First-principles data

| Crystal | Symmetry | Method | Remark | Result | lab value |
|---|---|---|---|---|---|
| BaCaThO4 | #36 | HSE06 | - | calculated smallest direct band-gap energy Eg,dir 4.66 eV | - |
| Zr2I3Br | #8 | r²SCANh | - | calculated smallest direct band-gap energy Eg,dir 0.92 eV; crystal density 5.48 g cm⁻³ | - |
| NaNbSe2 | #194 | HSE06 | - | calculated smallest direct band-gap energy Eg,dir 1.52 eV | - |
| ErZnF5 | #11 | HSE06 | 4f levels left out | calculated smallest direct band-gap energy Eg,dir 7.26 eV | - |
| NaCa4(BO3)3 | Ama2 | r2SCAN | - | calculated smallest direct band-gap energy Eg,dir 4.88 eV | - |
| Hf4Ta2O13 | #1 | HSE06 | - | calculated smallest direct band-gap energy Eg,dir 4.95 eV; crystal density 10.72 g cm⁻³; formation energy with respect to competing phases 18 meV/atom | - |
| Na3VO4·3H2O | #146 | HSE06 | - | calculated smallest direct band-gap energy Eg,dir 5.73 eV | - |
| TlMnZrF7 | #63 | r²SCAN+U | - | calculated smallest direct band-gap energy Eg,dir 4.66 eV | - |
| 2H-stannic sulfide | - | HSE06 | - | calculated smallest direct band-gap energy Eg,dir 2.72 eV | smallest direct gap 2.88 eV (CdI2 type (C6), direct transition, optical absorption) |
| lithium metagallate | #154 | r2SCAN | - | calculated smallest direct band-gap energy Eg,dir 3.83 eV | LiGaO2 (Pna21): band gap 5.2 eV |
| Mg2CdAs2 | P3m1 | HSE06 | - | calculated smallest direct band-gap energy Eg,dir 0.98 eV | - |
| ZnCrF4 | #12 | r²SCAN+U | - | calculated smallest direct band-gap energy Eg,dir 1.61 eV | - |
| α-anhydrous cadmium sulfate | - | r2SCAN | - | calculated smallest direct band-gap energy Eg,dir 4.30 eV | - |
| SrNi2PtO6 | #5 | r2SCAN | - | calculated smallest direct band-gap energy Eg,dir 0.80 eV | - |
| V3O5F | #6 | r²SCAN+U+rVV10 | - | calculated smallest direct band-gap energy Eg,dir 0.49 eV | - |
| scandium orthoniobate | #14 | HSE06 | - | calculated smallest direct band-gap energy Eg,dir 3.49 eV | ScNbO4 (monoclinic wolframite-type, P2/c): band gap 4.8 eV (powder, UV-vis diffuse reflectance) |
| CsHg2I5 | #150 | HSE06 | - | calculated smallest direct band-gap energy Eg,dir 2.26 eV | - |
| K3RhO4 | I-42m | r2SCAN | - | calculated smallest direct band-gap energy Eg,dir 1.20 eV | - |
| Cs4CdSb2 | #194 | PBE | - | calculated smallest direct band-gap energy Eg,dir 0.80 eV | - |
| Tl2MoCl6 | #139 | r²SCAN+rVV10 | - | calculated smallest direct band-gap energy Eg,dir 0.32 eV | - |
| Cs4Sn2S5 | Cm | HSE06 | - | calculated smallest direct band-gap energy Eg,dir 3.23 eV | - |
| Zr2N2Se | #164 | r²SCAN+rVV10 | - | calculated smallest direct band-gap energy Eg,dir 1.85 eV | - |
| Cs2KScBr6 | #87 | r²SCAN+rVV10 | - | calculated smallest direct band-gap energy Eg,dir 3.76 eV | - |
| CsRbS | Pnma | HSE06 | - | calculated smallest direct band-gap energy Eg,dir 3.32 eV | - |